As measured, CuFeO2 (R-3m) has a saturation moment per atom of 1.25 μB (delafossite, rhombohedral, powder, in a saturating field, 8 K, pulsed-field magnetization). According to r2SCANh, delafossite copper(I) ferrite [R-3m] (remark: the magnetic order is undecided) has a magnetization M of 0.00 Bohr magnetons per atom.
According to r2SCAN+U, BaSrFe4O8 [P-31m] has a magnetization M of 0.00 Bohr magnetons per atom.
At the r²SCAN level, CeRu3B2 [P6/mmm] shows a magnetization M of 0.00 Bohr magnetons per atom.
At the r2SCAN+rVV10 level, Pd2Se3 [Pbcn] shows a magnetization M of 0.00 Bohr magnetons per atom.
At the r2SCAN+rVV10 level, Hg2ZnS3 [Cmc21] shows a magnetization M of 0.00 Bohr magnetons per atom.
At the HSE06 level, K2CN2 [C2/m] shows a magnetization M of 0.00 Bohr magnetons per atom.
At the r2SCAN+rVV10 level, praseodymium orthoaluminate [R-3c] (remark: 4f moments left out) shows a magnetization M of 0.00 Bohr magnetons per atom.
According to r2SCAN+rVV10, Ca4Au5Ge3 [Pm] has a magnetization M of 0.00 Bohr magnetons per atom.
According to r2SCAN+rVV10, KAg2SbSe4 [Ama2] has a magnetization M of 0.00 Bohr magnetons per atom.
At the r²SCAN level, BaGa2H2 [P-3m1] shows a magnetization M of 0.00 Bohr magnetons per atom.
At the r²SCAN level, Ba2Ni2I [R-3m] (remark: the magnetic order is undecided) shows a magnetization M of 0.12 Bohr magnetons per atom.
At the r2SCAN+D4 level, Bi4GeSe4 [P-3m1] shows a magnetization M of 0.00 Bohr magnetons per atom.
At the r²SCAN level, B11 TiAg [P4/nmm] shows a magnetization M of 0.00 Bohr magnetons per atom.
According to r2SCAN+rVV10, CuAl2Se4 [I-4] has a magnetization M of 0.14 Bohr magnetons per atom.
At the HSE06 level, Sr2GaSbO6 [I4/m] shows a magnetization M of 0.00 Bohr magnetons per atom.
At the r²SCAN level, ZrTiC [C2/m] shows a magnetization M of 0.00 Bohr magnetons per atom.
At the r²SCAN level, RbY(SeO3)2 [Pnma] shows a magnetization M of 0.00 Bohr magnetons per atom.
According to HSE06, HfSnO4 [P-421m] has a magnetization M of 0.00 Bohr magnetons per atom.
According to r2SCAN+rVV10, rhombohedral perovskite LaCuO3 has a magnetization M of 0.00 Bohr magnetons per atom.
According to r2SCAN+U, Cu3TiO4 [P2/m] has a magnetization M of 0.00 Bohr magnetons per atom.
At the r²SCAN level, Pr4N3Br [P63/mmc] (remark: 4f moments left out) shows a magnetization M of 0.00 Bohr magnetons per atom.
At the r2SCAN+D4 level, AgPS [Pnma] shows a magnetization M of 0.00 Bohr magnetons per atom.
According to r2SCAN+rVV10, KBa4O5 [Immm] (remark: the magnetic order is undecided) has a magnetization M of 0.10 Bohr magnetons per atom.
According to HSEsol, tetragonal silver indium disulfide has a magnetization M of 0.00 Bohr magnetons per atom.